Computed values

[DFT (r2SCAN)] Y4GeBiSe2 (space group Imma, No. 74), Imma order with 46% unlike pairs: crystallographic density Dx = 6.241 g/cc, mean NN distance = 2.936 Å, lattice constant a = 8.409 Å, unit cell dimension b = 8.441 Å, cell length c = 11.92 Å
[hybrid DFT (HSE06)] HfRhGa (space group Pnma, No. 62): density of states within about 0.4 eV of the Fermi energy = 0.306 states/eV per atom
[MS1] Sc3IrZn2 (space group I4/mmm, No. 139), I4/mmm order with 67% unlike pairs: calculated band-gap energy = 0.00 eV
[DFT (PBEsol)] NbCo4Ge5 (space group P4/mmm, No. 123): net spin moment = 0.20 μB per atom
[DFT (PBEsol)] ZrW3 (space group Immm, No. 71): lowest q = 0 optical phonon frequency ν_opt (minus sign if imaginary) = 138.1 1/cm
[PBE0] SrZrO3 (space group Pnma, No. 62), +3% biaxial strain in the (100) plane: calculated lowest direct bandgap = 5.733 eV
[DFT (r2SCAN)] ZrSnSi2O8 (space group I-4, No. 82), +3% biaxial strain in the (001) plane: median ħω of optical transitions = 9.726 eV, elastic strain energy = 23.84 meV/atom, ⟨σ∥⟩ (tension positive) = 12.66 GPa
[hybrid DFT (HSE06)] Sr2LuFeO6 (space group Fm-3m, No. 225): average volume per atom = 12.7 Å³ per atom
[vdW-DF2] PSeCl (space group P21/m, No. 11), on the lattice of AsSeCl: photon energy at which the absorption coefficient reaches 10 μm⁻¹ = 1.874 eV, reflectivity R(λ = 589 nm) = 41.70 %, optical constant n at 589 nm = 4.394, k (589 nm) = 1.028, optical constant n at 193 nm = 0.606, k (193 nm) = 1.765
[DFT (PBEsol)] Fe5CoGa2 (space group Pbam, No. 55), -1% uniaxial strain along [100]: average volume per atom = 11.6 Å³ per atom
[r²SCAN+rVV10] Y2NiZn (space group P4/mmm, No. 123): density of states within about 0.2 eV of the Fermi energy = 0.578 states/eV per atom, ⟨vF⟩ = 4.590 10⁵ m/s
[rVV10] C2N4O4S3 (space group C2/c): average volume per atom = 14.8 Å³ per atom; vs measured: volume = 15.61 Å³/atom (293 K, diffraction)
[DFT (r2SCAN)] TiNbC (space group P-3m1), P-3m1 order with 12% unlike pairs: lattice constant a = 3.099 Å, cell length c = 19.79 Å, crystallographic density Dx = 6.167 g/cc, mean NN distance = 2.154 Å
[hybrid DFT (HSE06)] MgV2P2O10 (space group C2/m), +2% uniaxial strain along [010]: maximum first-shell bond length around vanadium = 1.594 Å, ⟨ε⊥⟩ = -0.351 %
[DFT (PBEsol)] ScTaO4 (space group P21), +3% shear strain between [100] and [010] (remark: doubtful): mh* (harmonic average over directions) = 3.402 m_e
[sX-LDA] AlNF (space group C2/m, No. 12): conduction-band effective mass = 0.53 m_e